chromium vanadate (Cmmm, no. 65), ε = -3% along [001], all other strain components zero / DFT (PBE) / calculated band-gap energy: 0.0 eV; vs expt.: unstrained CrVO4 (orthorhombic CrVO4-type (phase III), Cmcm): band gap = 2.62 eV (powder, 300 K, optical absorption)
YScAl2O6 (P-3m1, no. 164), (10-10) in-plane biaxial strain of -1.2% / hybrid DFT (HSE06) / calculated band-gap energy: 5.7 eV
Pb2ZrSnO6 (P4/mmm, no. 123) / HSE06@PBE / calculated band-gap energy: 3.5 eV
Cd2MgSeTe2 (P3m1), -1% biaxial strain in the (0001) plane / DFT (PBE) / calculated band-gap energy: 0.5 eV
Fe4Co3Ni (Cmmm, no. 65), (001) in-plane biaxial strain of -1% / DFT (LDA) / calculated band-gap energy: 0.0 eV
GeBi2Te4, nanosheet / DFT (PBEsol) / calculated band-gap energy: 0.4 eV
HfSnS3Se (P3m1), -1.2% uniaxial strain along [1-100] / rev-vdW-DF2 / calculated band-gap energy: 0.4 eV
zinc silicon nitride (R-3m, no. 166) / DFT (r2SCAN) / calculated band-gap energy: 2.9 eV
In2GaP3 (P3m1, no. 156), (0001) in-plane biaxial strain of +2% / WC / calculated band-gap energy: 0.3 eV
tin(IV) chloride (P2/c, no. 13) / PBE+D3(BJ) / calculated band-gap energy: 2.3 eV
Al2PSb (P3m1, no. 156) / hybrid DFT (HSE06) / calculated band-gap energy: 0.9 eV
CsRbSnCl6 (F-43m) / DFT (LDA) / calculated band-gap energy: 2.1 eV
tungsten disulfide (P63/mmc, no. 194), (0001) in-plane biaxial strain of +1.6% / GLLB-SC / calculated band-gap energy: 1.3 eV; vs expt.: unstrained WS2 (2H, P63/mmc): band gap = 1.35 eV
rock-salt LaP (Fm-3m), +2.4% biaxial strain in the (001) plane, other dimensions held / DFT (r2SCAN) / calculated band-gap energy: 0.2 eV
PbZnSTe (P4/mmm, no. 123), at p = 1 GPa / DFT (r2SCAN) / calculated band-gap energy: 0.0 eV
Zr2PtS3Se3, nanosheet / PBE0@PBE / calculated band-gap energy: 2.2 eV
lithium metathioborate (R3m, no. 160) / HSE06@PBE / calculated band-gap energy: 2.0 eV
beta-gallium nitride / PBE0 / calculated band-gap energy: 3.3 eV; vs expt.: band gap = 3.3 eV (zincblende, 0 K)
Ga4Se3S (P3m1, no. 156) / HSE06@PBE / calculated band-gap energy: 1.6 eV
Al4N3P (Pm, no. 6), (001) in-plane biaxial strain of +1% / optB88-vdW / calculated band-gap energy: 0.7 eV
Y2Al3BN6 (Cm, no. 8), at p = 4.5 GPa / HSEsol / calculated band-gap energy: 3.3 eV
WMoS2Te2 (P-6m2) / LDA (VWN) / calculated band-gap energy: 0.0 eV
zirconium nitride bromide, nanosheet / HSE06@PBE / calculated band-gap energy: 3.1 eV
Si2SbAsTe5 (P3m1, no. 156), 20% unlike-species pairs, P3m1 ordering / DFT (LDA) / calculated band-gap energy: 0.0 eV
molybdenum phosphide (P63/mmc, no. 194), (10-10) in-plane biaxial strain of -1.5% / DFT (LDA) / calculated band-gap energy: 0.0 eV; vs expt.: unstrained MoP (P-6m2): band gap = 0 eV (a metal, no gap)
Na2MgSn (P63/mmc, no. 194), ε_[0001] = -1%, uniaxial / mBJ / calculated band-gap energy: 0.4 eV
SnGe3Te4 (Cm, no. 8), (001) in-plane biaxial strain of -0.5% / MS2 / calculated band-gap energy: 0.4 eV
In2GaAlN4 (Cm, no. 8) / DFT (PBEsol) / calculated band-gap energy: 0.7 eV
Zr2TaNbN4 (Pmm2, no. 25), (001) in-plane biaxial strain of +2% / DFT (LDA) / calculated band-gap energy: 0.0 eV
SrAl6HfO12 (C2), +1.5% biaxial strain in the (001) plane / DFT (LDA) / calculated band-gap energy: 3.2 eV
Sn2GeTe3 (P-3m1, no. 164) / B3LYP / calculated band-gap energy: 0.8 eV
Hf3Co3GeSi2 (P-6, no. 174), +6.75% shear, axes [11-20] and [0001] / DFT (LDA) / calculated band-gap energy: 0.0 eV